formula; symmetry; system; method; volume [Å³/atom]; observed
Ga2AlN3; P3m1; biaxially strained by +2.4% in the (10-10) plane; PBE; 12; -
IrPdSi2; Pmc21; -; PBE; 15; -
M'-lutetium orthotantalate; P2/c; biaxially strained by +2% in the (001) plane; PBEsol; 12; unstrained LuTaO4 (P2/c): volume 11.92 Å³/atom (diffraction)
ordered Sn0.75Si0.25O2; Immm; -; PBE; 11; -